DFT results

At the PET-OMAD-S (machine-learned potential) level, InGaBAlSb4 [Pm] shows a volume of 27.1 Å³ per atom.
According to DFT-LDA, ordered Cs1.5Rb0.5Se [P-4m2] has an elastic constant C13 of 12.61 GPa, an elastic constant C33 of 27.61 GPa, an elastic constant C44 of 2.61 GPa, a Poisson's ratio (Hill average) of 0.388, a longitudinal speed of sound in a polycrystal of 2.409 km/s and a transverse speed of sound in a polycrystal of 1.032 km/s.
According to r²SCAN+SOC, ZrMo2C [P63/mmc] has a volume of 15.0 Å³ per atom.
According to rev-vdW-DF2, RuAsP [Pmn21] (remark: doubtful: it includes the strain energy of another functional's geometry) has a formation energy of -0.50 eV per atom.
At the SCAN+rVV10 level, ilmenite CoVO3 [R-3] shows a calculated band gap of 0.00 eV.
According to SCAN+rVV10, LaInGaSn [Pmmm] (remark: doubtful) has a mean Fermi velocity of 6.317 10⁵ m/s.
In experiments on SnO2 (P42/mnm), the volume is 11.92 Å³/atom (diffraction). According to r2SCAN meta-GGA, anatase-type SnO2 has a volume of 13.7 Å³ per atom.
At the GW (G0W0 from HSE06) level, SrCaAuSb [F-43m] (-0.75% [100] uniaxial strain) shows a calculated band gap of 0.72 eV.
According to r²SCAN+rVV10, CsKPdI3Cl [Pm] (remark: doubtful: it includes the strain energy of another functional's geometry) has a formation energy of -1.38 eV per atom.
At the r²SCANh level, ordered SeIBr0.75Cl0.25 [P1] shows a calculated band gap of 1.58 eV.
At the HSE06+D3(BJ) level, Au2SnTe3 [Cmc21] shows a density of states within about 0.4 eV of the Fermi level of 0.075 states/eV per atom.
At the SevenNet-0 (machine-learned potential) level, Al4AsTe3 [I4/mmm] shows an elastic constant C44 of 14.76 GPa, a Poisson's ratio (Hill average) of 0.218, a longitudinal speed of sound in a polycrystal of 3.463 km/s, a transverse speed of sound in a polycrystal of 2.080 km/s and an elastic Debye temperature of 237.8 K.